First-principles data

r2SCAN+D3(BJ) predicts that CH8N4O4S (P-1, No. 2) has an average volume per atom of 8.5 Å3/atom.
GGA-PBEsol gives Cu2ZnSnS4 (Ama2) (+2.4% uniaxial strain along [100], other dimensions held) a density of electronic states g(E) within roughly 0.4 eV on either side of the Fermi level of 0.315 states/eV per atom, a strain energy of 3.405 meV per atom and an axial stress under uniaxial loading (tensile positive) of 2.351 GPa.
LDA gives Ge3Y (Cmcm, No. 63) (+1% biaxial strain in the (100) plane) a density of electronic states g(E) within roughly 0.2 eV on either side of the Fermi level of 0.330 states/eV per atom.
GGA-PBEsol gives ordered Mg0.25Zn0.75Se (Cm, No. 8) an average volume per atom of 23.3 Å3/atom.
GGA-PBEsol gives Ni3Cd (I4/mmm) an average volume per atom of 12.4 Å3/atom.
r²SCAN gives Y4SnSbS2 (P2/m) (-2.4% biaxial strain in the (010) plane, other dimensions held) a density of electronic states g(E) within roughly 0.2 eV on either side of the Fermi level of 0.283 states/eV per atom, a strain energy of 16.51 meV per atom and a mean in-plane stress (negative in compression) of -4.570 GPa.
HSE06 predicts that Al4AsGa3P6 (R3m, No. 160) has an average volume per atom of 20.7 Å3/atom.
SevenNet-l3i5 (machine-learned potential) gives Cu3Se2 (R32, No. 155) an average volume per atom of 17.0 Å3/atom. Experiment gives Cu3Se2 (P-421m) a volume of 17.56 Å³/atom (diffraction).
optPBE-vdW predicts that Cr3Fe (P63/mmc) (remark: doubtful: it includes the strain energy of another functional's geometry) has a formation energy per atom of 0.31 eV/atom.
HSE06 predicts that HgMg5S4Se2 (P3m1, No. 156) (-4.5% biaxial strain in the (11-20) plane, other dimensions held) has a calculated smallest direct gap of 2.406 eV, an optical transition energy (median) of 7.829 eV, a strain energy of 40.65 meV per atom and a mean in-plane stress (negative in compression) of -6.338 GPa.
PBEsol+SOC predicts that Co4NbTi3 (R-3m, No. 166) has a magnetization M of 0.08 μ_B/atom.
PET-OMat-S (machine-learned potential) predicts that Cu2GaLa (R-3m, No. 166) has a formation energy per atom of -0.35 eV/atom.
r²SCAN gives Au3CuIn4La2 (P-4m2, No. 115) a density of 9.772 g/cm^3, an average nearest-neighbour interatomic distance of 2.858 Å, an a-axis lattice constant of 4.596 Å, a c of 11.19 Å and an avg. 1NN shell distance (In site) of 2.720 Å.
HSE06+D3 gives silicon diselenide (SiSe2) (Ibam, No. 72) (at 4 GPa) a maximum first-shell Si–neighbour separation r_max of 2.258 Å and a (V − V_0)/V_0 of -20.85 %.
HSE06 predicts that high quartz (silica) (+1.2% uniaxial strain along [0001]) has a mean transverse strain ε_trans of -0.490 %.
r²SCAN predicts that BaCu2O3 (Cmmm) (-1% biaxial strain in the (001) plane) has an average volume per atom of 14.8 Å3/atom.